At the G0W0 with spin-orbit coupling level, ZnInAsTe (space group #160) shows a theoretical band gap of 0.9 eV.
According to HSE06, cerium(IV) molybdate (CeMo2O8) (space group #164) has a theoretical band gap of 3.7 eV.
At the DD-RSH-CAM with spin-orbit coupling level, Pb6WO6(BO3)2 (space group Cmcm) shows a theoretical band gap of 3.8 eV.
At the DD-RSH-CAM with spin-orbit coupling level, ordered CdTe0.25S0.75 (space group #121) shows a theoretical band gap of 2.1 eV.
At the r²SCAN+rVV10 level, Ca3Mg2Ni13 (space group #166) shows a theoretical band gap of 0.0 eV.
At the DD-RSH-CAM with spin-orbit coupling level, ordered Mg0.6Hg0.4Se (space group #119) shows a theoretical band gap of 1.9 eV.
According to HSE06, Ga4GeBi2Te (space group I-42m) has a theoretical band gap of 0.0 eV.
According to HSE06, LiMnTiO4 (space group #95) has a theoretical band gap of 3.1 eV.
At the HSE06 level, Rb2CuTaTe4 (space group Fddd) shows a theoretical band gap of 2.1 eV.
According to HSE06, barium metasilicate (BaSiO3) (space group #14) has a theoretical band gap of 6.5 eV.
According to HSE06, CuTaO3 (space group #167) has a theoretical band gap of 2.1 eV. Experimentally, it has a band gap of 2.23 eV (powder, diffuse reflectance).
At the r²SCAN level, ordered MgTe0.25Se0.75 (space group #215) shows a theoretical band gap of 2.7 eV.
According to r²SCAN+rVV10, CsSb2S4 (space group #2) has a theoretical band gap of 1.4 eV. In the lab, CsSb2S4 (P-1) shows a band gap of 2.05 eV (experimental gap quoted from McCarthy and Kanatzidis).
At the HSE06 level, KLi3TiO4 (space group P-1) shows a theoretical band gap of 6.5 eV.
According to DD-r²SCANH with spin-orbit coupling, TaVO5 (space group #19) has a theoretical band gap of 4.5 eV.
According to r²SCAN+rVV10, Ta3Mo3N4 (space group #99) has a theoretical band gap of 0.0 eV.